Computed values

WAs2 (tungsten arsenide) (space group C2/m), +0.5% biaxial strain in the (001) plane
functional: DFT (PBEsol)
lowest optical phonon at the zone centre (negative if imaginary): 116.3 cm⁻¹

AlTi2SiGe (space group Imm2)
functional: PET-OMat-S (machine-learned potential)
lowest optical phonon at the zone centre (negative if imaginary): 75.42 cm⁻¹

Sn4Ge7Si (space group P3m1)
functional: GFN1-xTB (tight binding)
lowest optical phonon at the zone centre (negative if imaginary): 17.67 cm⁻¹

BiF3 (bismuth fluoride) (space group Cmcm)
functional: BEEF-vdW
lowest optical phonon at the zone centre (negative if imaginary): 33.74 cm⁻¹

Mg6Zn2N (magnesium zinc nitride) (space group P4/mmm)
functional: SevenNet-0 (machine-learned potential)
lowest optical phonon at the zone centre (negative if imaginary): 71.74 cm⁻¹

MgYScAu2 intermetallic (space group I-4m2)
functional: hybrid DFT (HSE06)
lowest optical phonon at the zone centre (negative if imaginary): 70.47 cm⁻¹

ScInAl2N4 (scandium indium aluminum nitride) (space group P-4m2)
functional: DFT (PBEsol)
lowest optical phonon at the zone centre (negative if imaginary): 118.2 cm⁻¹
mean electronic relative permittivity: 5.955
long-wavelength refractive index (mean over directions): 2.440

LaPtAu2 intermetallic (space group I4/mmm)
functional: PET-OMat-S (machine-learned potential)
lowest optical phonon at the zone centre (negative if imaginary): 45.67 cm⁻¹

Ta2TiNi intermetallic (space group P4mm)
functional: MACE-MPA-0 (machine-learned potential)
lowest optical phonon at the zone centre (negative if imaginary): 58.34 cm⁻¹

LaS2 (space group C2/m), on the lattice of LaSe2
functional: DFT (PBEsol)
lowest optical phonon at the zone centre (negative if imaginary): 56.81 cm⁻¹
mean electronic relative permittivity: 6.851
long-wavelength refractive index (mean over directions): 2.618

CaPdSn intermetallic (space group P4/nmm)
functional: SevenNet-l3i5 (machine-learned potential)
lowest optical phonon at the zone centre (negative if imaginary): 28.36 cm⁻¹

fluorite-type NiSi2, +3.6% biaxial strain in the (111) plane, other dimensions held
functional: DFT (r2SCAN)
lowest optical phonon at the zone centre (negative if imaginary): 261.9 cm⁻¹
resistivity from phonons at 300 K (in the basal plane): 11.90 μΩ cm
resistivity from phonons at 300 K (along c): 12.74 μΩ cm
electron-phonon coupling constant λ: 0.304
electrons' mean free path at 300 K: 11.95 nm
experimental value: unstrained NiSi2 (Fm-3m): resistivity 50 μΩ cm, resistivity 50 μΩ cm (295 K)